Simulation summary

BaAu2SnSb (I-4m2), (100)-oriented surface, 4.7 Å film by HSE06 hybrid DFT => calculated bandgap 0.00 eV
Nb5Ir4Rh (P4/mmm), (101)-oriented surface, 8.4 Å film by r2SCAN meta-GGA => calculated bandgap 0.00 eV
wolframite indium tantalate by GW (G0W0@HSE06) => calculated bandgap 5.80 eV
chromium mononitride (I4/m), (110)-oriented surface, 15.9 Å film by HSE06 hybrid DFT => calculated bandgap 0.00 eV
Hf3NbN4 (R-3m), (11-20)-oriented surface, 7.9 Å film by HSE06 hybrid DFT => calculated bandgap 0.00 eV
TaNi2P2, (11-20)-oriented slab, about 15 Å thick (on the ordered crystal's own axes), with Ru for the outermost Ni by HSE06 hybrid DFT => calculated bandgap 0.00 eV
Sr2Zn3O5 (Immm), (010)-oriented surface, 8.4 Å film by HSE12s => calculated bandgap 3.13 eV
Mo2SeS3 (Pm), two-dimensional structure, 1 layer by GW (G0W0@PBEsol) => calculated bandgap 2.56 eV; vs expt.: Mo2SeS3 (alloy, P63/mmc): optical gap 1.79 eV (1 layer, photoluminescence)
In2AlNP2 (Imm2), (100)-oriented surface, 9.4 Å film by HSEsol => calculated bandgap 1.44 eV
PNF2 (Cmc2_1) by DD-RSH-CAM => calculated bandgap 10.67 eV
CsK2Cl3 (Immm), (010)-oriented surface, 6.6 Å film by HSE12 => calculated bandgap 6.30 eV
SnWSe4 (P2/m) by r2SCAN+rVV10 => calculated bandgap 0.00 eV
Ca3Mg2Ga (Cmmm), (100)-oriented surface, 8.0 Å film by HSE06 hybrid DFT => calculated bandgap 0.00 eV
IrCo2NiGa4 (R-3m), (10-10)-oriented surface, 4.7 Å film by HSEsol => calculated bandgap 0.00 eV
lithium cadmium borate (P-1), (110)-oriented surface, 8.8 Å film by HSEsol => calculated bandgap 3.90 eV
Nb2Pd (Fmmm), (100) surface, 7.2 Å film by HSE06 hybrid DFT => calculated bandgap 0.00 eV
PtIrGeSi3 (Cm) by r2SCAN+rVV10 => calculated bandgap 0.00 eV
AgZnPS3O (P1) by DFT-LDA => calculated bandgap 2.01 eV
Bi2Sb4SeTe8 (Cm) by HSE06+D3 => calculated bandgap 0.63 eV
HfZr3Sb2P2 (P3m1) by HSE06 hybrid DFT => calculated bandgap 0.00 eV
V3W3Cr2, (010)-oriented slab, about 8 Å thick ({110} on the underlying tetragonal axes), with Ta for the outermost V by HSE12s => calculated bandgap 0.00 eV
aluminum monoxycarbide (I-42d), (110)-oriented surface, 6.2 Å film by HSEsol => calculated bandgap 2.18 eV
Na2LiAu3C6 (R32) by HSE06 hybrid DFT => calculated bandgap 2.51 eV
RbKPt2O4 (Amm2), (010) surface, 9.5 Å film by TM => calculated bandgap 0.00 eV
IrCuB (Fdd2), (010) surface, 9.9 Å film by r2SCAN meta-GGA => calculated bandgap 0.00 eV
LaPtBN (P4/nmm), (100)-oriented surface, 7.6 Å film by HSE06 hybrid DFT => calculated bandgap 0.00 eV; vs expt.: bulk LaPtBN (P4/nmm): band gap 0 eV (a metal, no gap)
In2AlSb3 (Imm2) by HSE06 hybrid DFT => calculated bandgap 0.88 eV
HfTiGe (P-62m), (10-10)-oriented surface, 6.1 Å film by PBEsol+DMFT => calculated bandgap 0.00 eV
NiAs-type AlP (P63/mmc), (10-10) surface, 15.5 Å film by HSE06 hybrid DFT => calculated bandgap 0.00 eV; vs expt.: bulk AlP (F-43m): band gap 2.45 eV (300 K)
Mn6Rh5Pd (Cmmm), (010)-oriented surface, 12.7 Å film by HSE06 hybrid DFT => calculated bandgap 0.00 eV
Mg3Sn5O8 (P4mm) by HSE06 hybrid DFT => calculated bandgap 1.74 eV
Fe3Ir, (100)-oriented slab, about 8 Å thick ({0001} on the underlying hexagonal axes), with Co for the outermost Fe by HSE06 hybrid DFT => calculated bandgap 0.00 eV